HSE06@PBE run on GeBi3SbTe7 (P3m1), -1.5% biaxial strain in the (0001) plane finished: calculated E_gap = 0.62 eV
r2SCAN meta-GGA run on TiPtSi (F-43m), on the lattice of TiNiSi finished: bulk modulus B0 = 357 GPa
PET-OMat-S (machine-learned potential) run on CuMo₂Ru (P4mm) finished: E_f = 0.22 eV atom⁻¹
SCAN run on InO₃Sc (C2/m) (remark: doubtful: it includes the strain energy of another functional's geometry) finished: E_f = -2.81 eV atom⁻¹
rev-vdW-DF2 run on GaN₅O₁₄ (I4̄) finished: volume = 12.5 Å³/atom; vs experimental value: GaN5O14 (C2): volume 12.78 Å³/atom (173 K, diffraction)
GGA-PBEsol run on delafossite silver aluminium oxide (R3̄m) finished: unit cell dimension a = 2.882 Å, c-axis length = 18.27 Å, calculated density = 6.324 g/cm^3, mean nearest-neighbour distance = 1.962 Å, smallest first-neighbour distance of aluminum = 1.920 Å, first-shell Al bond distance (max.) = 1.920 Å; vs experimental value: a = 2.89, c = 18.27 Å
HSE06@PBE run on tungsten(IV) selenide, isolated sheet finished: calculated E_gap = 2.27 eV
MS2 run on RuSi₄TaTi₂ (Pmmm) finished: volume = 14.4 Å³/atom
r2SCAN meta-GGA run on ordered Ta₀.₅Nb₀.₅O₂ (P2₁/c) finished: volume = 11.8 Å³/atom
SevenNet-l3i5 (machine-learned potential) run on lead zirconate titanate 50/50 (P4/mmm) finished: elastic constant C44 = 69.07 GPa
GGA-PBEsol run on MoS₂Se₂Sn (P3m1), in the unit cell of ZrSnS₂Se₂ finished: magnetic moment = 0.00 μB per atom
GGA-PBEsol run on Mg2AuSn (F-43m) finished: E_f = -0.16 eV atom⁻¹
optB88-vdW run on As₂ClITe₂ (P3m1) finished: electron effective mass m* = 0.25 m₀
GGA-PBEsol run on B1 lithium hydride finished: average ε∞ = 4.696, static refractive index n(0) averaged over directions = 2.167, double refraction (ne − no) = 0.000; vs experimental value: electronic permittivity 3.6 (NaCl type, infrared reflectivity oscillator fit), refractive index 1.9847 (at 589.2 nm, 298 K, prism refraction)
MACE-MPA-0 (machine-learned potential) run on Mg3Zr2O7 (Cmc21) (remark: without LO-TO splitting) finished: highest phonon wavenumber at q = 0 (without LO–TO splitting) = 689 1/cm
GGA-PBE run on Bi₂PbSn (P3m1) finished: volume = 38.7 Å³/atom
GGA-PBE run on Ge₃NiPt₂Ti₃ (I4̄m2) (remark: doubtful) finished: electron effective mass m* = 2.93 m₀
r2SCAN meta-GGA run on LiO (P42/mmc) finished: density of states N(E) averaged over approximately EF ± 0.2 eV = 0.364 states/eV per atom, mean Fermi velocity ⟨vF⟩ = 4.181 10⁵ m/s
Stillinger-Weber (force field) run on tungsten(IV) sulfide, isolated sheet, +1% in-plane biaxial strain finished: strain energy Es = 2.689 meV/atom, mean in-plane stress (σxx + σyy)/2 (negative in compression) = 1.492 N/m
GFN1-xTB (tight binding) run on ordered PbSe₀.₇₅Te₀.₂₅ (C2/m), (100) biaxial strain, ε = +0.75% finished: volume = 27.0 Å³/atom
GGA-PBE run on TiFeO4 (C222), +1.5% uniaxial strain along [110] finished: density of states N(E) averaged over approximately EF ± 0.4 eV = 0.408 states/eV per atom, largest local spin magnetic moment μ_spin = 2.063 Bohr magnetons
PBE+U run on tetragonal perovskite lead(II) titanate finished: bulk modulus B0 = 65 GPa; vs experimental value: bulk modulus 88 GPa (tetragonal perovskite, single crystal, Brillouin light scattering)
MACE-MPA-0 (machine-learned potential) run on CrMo₂N₆Ta₃ (P3m1) finished: lowest optical phonon frequency at Γ (imaginary shown as negative) = 58.62 1/cm
rSCAN run on SSeZr, isolated sheet, +1% in-plane biaxial strain finished: electron effective mass m* = 0.52 m₀